| crystal | space group | system | theory | mean atomic volume [Å³/atom] | measured |
|---|---|---|---|---|---|
| Al₂NP | R3m, #160 | +2% uniaxial deformation along [11̄00] | PET-MAD-S 1.6 (machine-learned potential) | 15 | - |
| Hf3V6W4As | P63/mmc | - | PBE | 17 | - |
| 1T-TaSe₂ | - | - | r2SCAN+rVV10 | 22 | TaSe2 (P63/mmc): volume 21.67 Å³/atom (diffraction) |
| KScZr2O6 | Amm2 | - | r²SCAN | 14 | - |